{"formula": "SrNiGe₂", "sg": "Cmcm, No. 63", "case": "biaxially strained by -2.4% in the (010) plane", "xc": "r2SCAN meta-GGA", "V/N [Å³ per atom]": 19}
{"formula": "CuCaAlSe₃", "sg": "Cm, No. 8", "xc": "HSE06 hybrid DFT", "V/N [Å³ per atom]": 26}
{"formula": "TiSnPtSe6", "sg": "P312", "case": "at 2 GPa", "xc": "rev-vdW-DF2", "V/N [Å³ per atom]": 22}
{"formula": "Ir2Sn", "sg": "Pnma", "xc": "DFT-LDA", "V/N [Å³ per atom]": 16}
{"formula": "ZrGeO4", "sg": "I41/amd", "xc": "HSE06 hybrid DFT", "V/N [Å³ per atom]": 12, "observed": "ZrGeO4 (I41/a): volume = 10.41 Å³/atom (diffraction)"}
{"formula": "Lu₂O₃", "sg": "Cmcm, No. 63", "xc": "r2SCAN meta-GGA", "V/N [Å³ per atom]": 13, "observed": "Lu2O3 (I213): volume = 14.02 Å³/atom (diffraction)"}
{"formula": "Ga3AlPAs3", "sg": "Pmm2", "case": "+3% uniaxial strain along [100]", "xc": "GFN1-xTB (tight binding)", "V/N [Å³ per atom]": 23}
{"formula": "Cu5Zn2Ga", "sg": "I4/mmm", "case": "+2.4% uniaxial strain along [110]", "xc": "GGA-PBEsol", "V/N [Å³ per atom]": 12}
{"formula": "Zr₃Sc₃Rh₄In₆", "sg": "Amm2, No. 38", "case": "4 GPa", "xc": "SCAN+rVV10", "V/N [Å³ per atom]": 19}
{"formula": "Cu5Zn4Al", "sg": "P4/mmm", "xc": "GGA-PBEsol", "V/N [Å³ per atom]": 12}
{"formula": "MgHfPtZn", "sg": "P4₂/mmc, No. 131", "case": "biaxially strained by +1.2% in the (001) plane", "xc": "r2SCAN meta-GGA", "V/N [Å³ per atom]": 17}
{"formula": "simple cubic Bi", "sg": "Pm-3m", "xc": "r2SCAN meta-GGA", "V/N [Å³ per atom]": 35, "observed": "Bi (R-3m): volume = 34.99 Å³/atom (4 K, diffraction)"}